Q: What does DFT-r2SCAN give for Nb2Ni2Zn3 [C2/m] (+2% uniaxial strain along [010])?
A: The V/N is 14.1 Å³/atom.

Q: What does rev-vdW-DF2 give for wurtzite HgS?
A: The V/N is 26.4 Å³/atom.
Experiment gives HgS (F-43m) a volume of 25.05 Å³/atom (diffraction).

Q: What does DFT-PBEsol give for GdSn3 [Pm-3m] (remark: not the ground state)?
A: The V/N is 25.1 Å³/atom.
Experimentally, it has a volume of 25.46 Å³/atom (diffraction).

Task: estimate the DFT-PBEsol result for SrPtGe3 [I4mm] (biaxially strained by -3% in the (001) plane).
Answer: V/N 19.7 Å³/atom

Q: What does r²SCAN+D3(BJ) give for SbNS2F6 [C2/m] (pressurized to 4 GPa)?
A: The V/N is 14.0 Å³/atom.

Task: estimate the vdW-DF2 result for Bi2Te3 [C2/m].
Answer: V/N 40.9 Å³/atom
In the lab, Bi2Te3 (R-3m) shows a volume of 33.95 Å³/atom (diffraction).

Q: What does DFT-r2SCAN give for TiAuIn2 [P4/mmm]?
A: The V/N is 19.2 Å³/atom.

Q: What does r²SCAN+D3(BJ) give for K2AgAuO2 [C2/m]?
A: The V/N is 24.5 Å³/atom.

Task: estimate the SevenNet-0 (machine-learned potential) result for α-PbO2-type GeO2 [Pbcn] (biaxially strained by -3% in the (010) plane).
Answer: V/N 9.2 Å³/atom
In experiments on unstrained GeO2 (P42/mnm), the volume is 9.26 Å³/atom (diffraction).

Task: estimate the DFT-r2SCAN result for W2Pd2AgAu [Imma] (pressurized to 8 GPa).
Answer: V/N 15.4 Å³/atom

Q: What does DFT-r2SCAN give for Al6N2P3Sb [Pm]?
A: The V/N is 17.5 Å³/atom.

Q: What does DFT-PBEsol give for ZrTi2N [Cmmm]?
A: The V/N is 14.7 Å³/atom.

Q: What does DFT-HSE06 give for Pt2Te [P63/mmc]?
A: The V/N is 19.3 Å³/atom.

Q: What does optB88-vdW give for rhombohedral Sb [R-3m]?
A: The V/N is 33.1 Å³/atom.
As measured, it has a volume of 29.96 Å³/atom (4 K, diffraction).

Q: What does DFT-HSE06 give for Pb3CdTe4 [R-3m] (biaxially strained by -2.4% in the (0001) plane)?
A: The V/N is 32.1 Å³/atom.

Task: estimate the MACE-MPA-0 (machine-learned potential) result for CaBi3Fe3TiO12 [R3].
Answer: V/N 12.8 Å³/atom

Task: estimate the CHGNet 0.3.0 (machine-learned potential) result for MnFe2Pt2Ni5 [P4/mmm].
Answer: V/N 12.3 Å³/atom

Q: What does DFT-r2SCAN give for Ti3W5 [Im-3m]?
A: The V/N is 15.8 Å³/atom.

Q: What does DFT-PBEsol give for Sn2SiGe5C2 [Cm] (+2% biaxial strain in the (001) plane)?
A: The V/N is 19.9 Å³/atom.

Q: What does PET-OMat-S (machine-learned potential) give for CaPdAgPb2 [I-4m2]?
A: The V/N is 26.7 Å³/atom.

Task: estimate the DFT-PBEsol result for Pb4SnS3Se2 [I4/mmm] (pressurized to 2 GPa).
Answer: V/N 25.5 Å³/atom

Q: What does PET-OMat-S (machine-learned potential) give for Zn4O3S [I-42m] (-0.8% uniaxial deformation along [110])?
A: The V/N is 14.0 Å³/atom.

Task: estimate the DFT-PBEsol result for Ba3FeSn2O9 [P-3m1].
Answer: V/N 13.4 Å³/atom

Task: estimate the LAK result for SrPbSn2O6 [I-42m].
Answer: V/N 13.6 Å³/atom